First-principles data

We ran r²SCAN on Ti4GaAlN2 in P-6m2 and found that its volume is 13 Å3/atom. When AgVOF₄ in P2₁/c is calculated with optB88-vdW, the volume is 13 Å3/atom. When the titanium chromium carbide Ti₂Cr₂C₃ in R3̄m (without spin polarization) is calculated with r²SCAN, the volume is 10 Å3/atom. When Ga₄SnAs₂Se in I4̄2m is calculated with r²SCAN+rVV10, the volume is 24 Å3/atom. When the thallium tin chloride Tl₂SnCl₆ in Fm3̄m is calculated with r²SCAN, the volume is 28 Å3/atom. As measured, it has a volume of 27.53 Å³/atom (diffraction). When ordered SrSe₀.₅S₀.₅ in R3̄m is calculated with HSE, the volume is 29 Å3/atom. We ran r²SCAN on BaGeTeO₆ in P312 and found that its volume is 15 Å3/atom. We ran r²SCAN on defect chalcopyrite CoGa₂S₄ and found that its volume is 21 Å3/atom. We ran vdW-DF-cx on SiTeS in P2₁/c and found that its volume is 28 Å3/atom. We ran r²SCAN on the barium terbium oxide BaTb₂O₄ in Pnma and found that its volume is 16 Å3/atom. We ran r²SCAN+rVV10 on the sodium aluminum fluoride NaAlF₄ in Cmcm and found that its volume is 12 Å3/atom. When it is measured, the volume is 11.86 Å³/atom (293 K, diffraction). When the neodymium rhodium germanide Nd₃Rh₂Ge₂ in Pbcm is calculated with r²SCAN, the volume is 22 Å3/atom. When the sodium indium chloride NaInCl₄ in P2/c is calculated with r²SCAN+rVV10, the volume is 25 Å3/atom. When the magnesium niobium nitride MgNbN₂ in R3̄m is calculated with r²SCAN, the volume is 10 Å3/atom. When hexagonal perovskite RbMgH₃ is calculated with r²SCAN, the volume is 14 Å3/atom. We ran r²SCAN on the Y-Pt-Al compound YPt₅Al₂ in I4/mmm and found that its volume is 16 Å3/atom. When double perovskite NiMnIn₂O₆ is calculated with r²SCAN+rVV10, the volume is 10 Å3/atom. We ran r²SCAN on the strontium copper antimonide SrCu₂Sb₂ in I4/mmm and found that its volume is 23 Å3/atom. We ran r²SCANh on FeVSbO6 in P42nm and found that its volume is 10 Å3/atom. When the Sc-Fe-Al compound Sc₆FeAl₂ in Fm3̄m is calculated with r²SCAN, the volume is 21 Å3/atom. When the magnesium zinc arsenide Mg₂ZnAs₂ in P3m1 is calculated with r²SCAN, the volume is 20 Å3/atom. When the Ti-V-Mo compound Ti₃VMo in P2₁/m is calculated with r²SCAN, the volume is 16 Å3/atom. When Ge₂Se₃ in P3̄m1 is calculated with optB86b-vdW, the volume is 22 Å3/atom. When rocksalt SrTe in Fm3̄m is calculated with r²SCAN+rVV10, the volume is 37 Å3/atom. When SrLaO₂Br in Cmcm is calculated with r²SCAN, the volume is 23 Å3/atom. We ran r²SCAN on the Zr-Nb-Ag compound ZrNbAg in P4/nmm and found that its volume is 19 Å3/atom. When ScZrBi in I4/mmm is calculated with r²SCAN, the volume is 24 Å3/atom. We ran r²SCAN on the strontium vanadium oxide SrV₂O₅ in Pmmn and found that its volume is 13 Å3/atom. We ran r²SCAN on the bismuth scandium selenide BiScSe in P4/nmm and found that its volume is 26 Å3/atom. When Cu₃AsSe₂S₂ in Pmn2₁ is calculated with r²SCAN, the volume is 20 Å3/atom. When LiScTeSe in P3m1 is calculated with r²SCAN, the volume is 26 Å3/atom. We ran r²SCAN on L21 ScAu₂In and found that its volume is 19 Å3/atom. Experimentally, it has a volume of 18.73 Å³/atom (diffraction).